Simulation summary

cubic Al3Mg (Pm-3m), (221) face; r2SCAN meta-GGA; work function Φ: 3.90 eV
monoclinic Si4P4SeS (Cm); r2SCAN meta-GGA; shear modulus G: 36 GPa; Young's modulus (Y): 86 GPa
trigonal ScCsP2S6 (P312); an independent-particle absorption spectrum (r2SCAN+rVV10, shifted to HSE06's gap) (remark: by direct transitions alone, 0.07 eV above the indirect gap); photon energy at α = 1 × 10⁴ cm⁻¹: 3.67 eV
orthorhombic CaAlO4B (Ccc2); r2SCAN meta-GGA; volume: 12.9 Å^3/atom; vs experimental value: volume 12.89 Å³/atom (diffraction)
PaTa2B3O12 (C2/c), (011) surface; r2SCAN meta-GGA; E_surf: 0.32 J m⁻²
face-centered cubic Co; r2SCAN, quasi-harmonic to first order; αV/3 at room temperature (r2SCAN): 8.5 ppm/°C; r2SCAN average linear TEC in the range 300–1000 K: 9.0 ppm/°C; r2SCAN-calculated mean Grüneisen constant at room temperature: 1.47; (∂P/∂T)_V at room temperature (r2SCAN): 5.24 MPa/K; vs experimental value: linear thermal expansion coefficient 12.3 10⁻⁶/K (β (fcc), polycrystal, 293 K, β-phase retained at room temperature); Co (P63/mmc): Grüneisen parameter 1.87 (expansion)
In4AsP3 (P-43m), (331) surface; r2SCAN+rVV10 (remark: may be polar); E_surf: 0.98 J m⁻²
ZnPt3O6 (Cmmm); r2SCAN+U; total magnetic moment per atom: 0.00 μ_B/atom
trigonal Zn2CaSi4As6 (P312); DFT (PBEsol); shear modulus G: 27 GPa; Young's modulus (Y): 73 GPa
cubic WTaK2O6 (Fm-3m); r2SCAN, for the best-conducting or the mean polarisation; lowest plasmon energy for the electric field along the most conductive direction or averaged over directions: 1.91 eV
cubic BAs (F-43m); the study of doping limits (r2SCAN, against HSE06's band edges); p-type dopability limit above the valence band edge: -0.98 eV; EC − EF at the n-type doping limit: -0.20 eV
orthorhombic BeZn5Se4Br4 (Cmm2); a calculation of effective masses (r2SCAN on HSE06's structure, without spin-orbit coupling) (remark: or more); hole effective mass in the heaviest direction: 50 m0
orthorhombic GaZnNOF6 (Pnma), (010) face; r2SCAN+rVV10; E_surf: 0.56 J m⁻²
triclinic HgK (P-1), (001) face; r2SCAN meta-GGA; work function Φ: 1.97 eV
rhombohedral BiLiS2 (R-3m); G0W0 with the Wannier-Mott model (from r2SCAN) (remark: with the binding by the Wannier-Mott model); calculated optical bandgap at the G0W0/BSE level: 2.14 eV
RbCuS (P63/mmc); HSE06 hybrid DFT; enthalpy of formation: -0.80 eV atom⁻¹
orthorhombic SnZnCs4Sb2Te2 (Pccm); HSE06 hybrid DFT; volume: 45.9 Å^3/atom
Co4Fe8Te3Se9 (Pm); r2SCAN meta-GGA; enthalpy of formation: -0.30 eV atom⁻¹
cubic Zn4B6O13 (I-43m); TASK; calculated energy gap: 5.32 eV; vs experimental value: band gap 5.71 eV (UV cutoff edge in transmission)
hexagonal WSe2 (P6_3/mmc); a thermal average over PBEsol's bands (fitted to HSE06's, with spin-orbit coupling); conductivity effective mass of holes from the HSE06 band structure: 0.653 m0
rhombohedral Au3KRb3Br (R-3m), carriers: holes; PBEsol, with HSE06's band energies; hole mobility along the highest-mobility axis (full matrix elements): 110 cm²/Vs; basal-plane hole mobility (tetragonal, trigonal or hexagonal crystal): 100 cm²/Vs; μh along c (tetragonal, trigonal or hexagonal): 110 cm²/Vs; p-type weighted mobility μp(md*/m0)^(3/2): 11 cm²/Vs; hole momentum relaxation time: 14 fs; p-type Seebeck coefficient magnitude predicted by that model for 10¹⁸ carriers/cm³: 310 μV K⁻¹
rhombohedral Mn3Ca2O8 (R-3m); HSE06 hybrid DFT; calculated energy gap: 3.21 eV
monoclinic Pt2PdMnO6 (P2/m); r2SCAN+U; bulk elastic modulus: 207 GPa
hexagonal WSbI (P6_3mc); r2SCAN+rVV10; total magnetic moment per atom: 0.00 μ_B/atom
monoclinic SbOF2 (C2/c); r2SCAN+rVV10; enthalpy of formation: -1.90 eV atom⁻¹
orthorhombic NiRb5O4 (Pbca); r2SCAN+U; crystallographic density Dx: 4.11 g/cm3; ΔE vs. competing phases: 40 meV atom⁻¹
monoclinic V2RhIn5Zn4O18 (C2/m); HSE06 hybrid DFT; maximum phonon frequency ω_max at Γ (HSE06, no NAC): 860 1/cm; absolute Raman efficiency of the dominant line above 50 cm⁻¹ at the HSE06 level: 413.7 10⁻⁹ per cm and steradian; HSE06 differential Raman cross section per unit volume summed over all non-LO lines above 50 cm⁻¹: 899.5 10⁻⁹ per cm and steradian; integrated intensity of the strongest Raman mode normalized to the total spectral area, calculated with HSE06: 46 %; HSE06 Raman shift of the most intense line: 860 1/cm
monoclinic Ag2Zn2FeP3O12 (P2_1); r2SCAN+U; shear modulus G: 15 GPa; Young's modulus (Y): 41 GPa
hexagonal Cu7Na3O5 (P-62c); r2SCAN+U; total magnetic moment per atom: 0.00 μ_B/atom
monoclinic BaS9 (C2); r2SCAN meta-GGA; calculated energy gap: 1.94 eV
monoclinic Nb10C7 (C2/m); r2SCAN meta-GGA; calculated energy gap: 0.00 eV
orthorhombic MgRb2Cl4 (Pnma); DD-r2SCANH with spin-orbit coupling; calculated energy gap: 9.05 eV